First-principles data

Pb2 S1 Se1 (space group P4/mmm, tetragonal) was studied in SevenNet-l3i5 (machine-learned potential), where its volume equals 28.6 Å3/atom.
Within LDA, ZnCd4Se5 (space group Cm) is found to have a volume of 25.8 Å3/atom.
O2 S1 Te1 Zr2 (space group P2_1, monoclinic) was studied in MACE-MPA-0 (machine-learned potential), where its volume equals 16.8 Å3/atom.
Bi2 F8 In1 Tl1 (space group Cm, monoclinic) was studied in PBE, where its volume equals 22.4 Å3/atom.
Within MACE-MPA-0 (machine-learned potential), Ge3 N8 Sn3 (space group Pm, monoclinic) is found to have a volume of 14.8 Å3/atom.
Within PBE+D3(BJ), Bi4 S3 Se3 (space group P2/m, monoclinic) is found to have a volume of 26.9 Å3/atom.
Within PET-MAD-S 1.6 (machine-learned potential), Al1 In6 (space group C2/m, monoclinic) is found to have a volume of 24.8 Å3/atom.
Within PBE, Fe2SbAsS2 (space group Pc) is found to have a volume of 15.7 Å3/atom.
CdI2-type NiTe2 was studied in PBEsol, where its volume equals 22.4 Å3/atom. When it is measured, the volume is 22.94 Å³/atom (diffraction).
Within SevenNet-0 (machine-learned potential), Al2 Ga1 In1 O6 (space group R3, rhombohedral) is found to have a volume of 10.6 Å3/atom.
Within PBE, B2 N3 Sc1 (space group C2/m, monoclinic) is found to have a volume of 9.1 Å3/atom.
Within PET-OMat-S (machine-learned potential), Mn (space group Fm-3m, cubic) is found to have a volume of 11.2 Å3/atom. When Mn (I-43m) is measured, the volume is 12.21 Å³/atom (298 K, diffraction).